First-principles data

BiTaO4 [Pnna] was studied in DFT-r2SCAN, where its mean atomic volume equals 14 Å^3/atom. In experiments on it, the volume is 13.72 Å³/atom (diffraction). xenotime yttrium(III) phosphate [I4_1/amd] was studied in DFT-r2SCAN, where its mean atomic volume equals 12 Å^3/atom. When it is measured, the volume is 11.94 Å³/atom (diffraction). A disordered solid solution of CdSn0.65Si0.35As2 [I-42d] was studied in r2SCAN+rVV10, where its mean atomic volume equals 26 Å^3/atom. A disordered solid solution of Ni0.75Ca0.25Nb2O6 [Pbcn] was studied in r2SCAN+U, where its mean atomic volume equals 12 Å^3/atom. Within r2SCAN+rVV10, a disordered solid solution of PbTeSe (Se content 37.1%) [Fm-3m] is found to have a mean atomic volume of 32 Å^3/atom. Within DFT-r2SCAN, a random alloy of BeTe0.923S0.077 [F-43m] is found to have a mean atomic volume of 22 Å^3/atom. Within r2SCAN+rVV10, rhombohedral AcHAt2 [R3m] is found to have a mean atomic volume of 34 Å^3/atom. triclinic silver palladium chloride (AgPdCl4) [P-1] was studied in r2SCAN+rVV10, where its mean atomic volume equals 23 Å^3/atom. monoclinic calcium nickel ruthenium oxide (Ca2NiRuO6) [C2/m] was studied in DFT-r2SCAN, where its mean atomic volume equals 11 Å^3/atom. A disordered solid solution of Sc0.5Zr0.5Si [Cmcm] was studied in DFT-r2SCAN, where its mean atomic volume equals 18 Å^3/atom. Within DFT-r2SCAN, a disordered solid solution of Ba(Y0.25La0.75)2PdO5 [P4/mbm] is found to have a mean atomic volume of 15 Å^3/atom. monoclinic SrFe3O(PO4)3 [P2_1/m] was studied in r2SCAN+U, where its mean atomic volume equals 12 Å^3/atom. In the lab, SrFe3O(PO4)3 (P21/m) shows a volume of 12.16 Å³/atom (diffraction). A disordered solid solution of TaIr1.5Co1.5 [Pm-3m] was studied in DFT-r2SCAN, where its mean atomic volume equals 14 Å^3/atom. A random alloy of Sc5Ge1.5Ga1.5 [P63/mcm] was studied in DFT-r2SCAN, where its mean atomic volume equals 21 Å^3/atom. Within DFT-r2SCAN, a disordered solid solution of GaN0.979Sb0.021 [P6_3mc] is found to have a mean atomic volume of 12 Å^3/atom. pyrite-type manganese diselenide was studied in DFT-r2SCAN, where its mean atomic volume equals 22 Å^3/atom. Experimentally, MnSe2 (Pa-3) has a volume of 22.02 Å³/atom (diffraction). A disordered solid solution of NiTi0.75Mn0.25O3 [R-3] was studied in r2SCAN+U, where its mean atomic volume equals 10 Å^3/atom. A disordered solid solution of Cu2HgSiSe3S [Pmn2_1] was studied in DFT-r2SCAN, where its mean atomic volume equals 22 Å^3/atom. Within r2SCAN+U, a disordered solid solution of W0.5Rh0.5O2 [P4_2/mnm] is found to have a mean atomic volume of 11 Å^3/atom. TlRuO3 [R-3] was studied in r2SCAN+rVV10, where its mean atomic volume equals 16 Å^3/atom. Within DFT-r2SCAN, cubic W-Al compound WAl12 [Im-3] is found to have a mean atomic volume of 16 Å^3/atom. Within DFT-r2SCAN, a disordered solid solution of Nb0.233Zr0.767C [Fm-3m] is found to have a mean atomic volume of 13 Å^3/atom. Within r2SCAN+U, a disordered solid solution of FeInO3 [R-3c] is found to have a mean atomic volume of 11 Å^3/atom. monoclinic gadolinium copper oxide (GdCu2O4) [C2/c] was studied in DFT-r2SCAN, where its mean atomic volume equals 11 Å^3/atom. Within DFT-r2SCAN, orthorhombic InSb(P2O7)2 [Pna2_1] is found to have a mean atomic volume of 13 Å^3/atom. trinickel diborate kotoite was studied in r2SCAN+U, where its mean atomic volume equals 9 Å^3/atom. Experimentally, Ni3(BO3)2 (Pnnm) has a volume of 9.07 Å³/atom (diffraction). Within r2SCAN+U, a disordered solid solution of (Ni0.375Mg0.625)2V2O7 [P2_1/c] is found to have a mean atomic volume of 12 Å^3/atom. rhombohedral thorium cobalt iridium selenide (Th8Co3IrSe4) [R-3m] was studied in r2SCAN+rVV10, where its mean atomic volume equals 26 Å^3/atom. tetragonal silver indium aluminum selenide (Ag2InAlSe4) [I-4] was studied in r2SCAN+rVV10, where its mean atomic volume equals 26 Å^3/atom. A disordered solid solution of Pb0.745Sn0.255S [Fm-3m] was studied in r2SCAN+rVV10, where its mean atomic volume equals 26 Å^3/atom. rhombohedral silver fluoride (Ag3F4) [R-3m] was studied in r2SCAN+rVV10, where its mean atomic volume equals 14 Å^3/atom. Within r2SCAN+rVV10, a random alloy of AlSb0.636As0.364 [F-43m] is found to have a mean atomic volume of 27 Å^3/atom.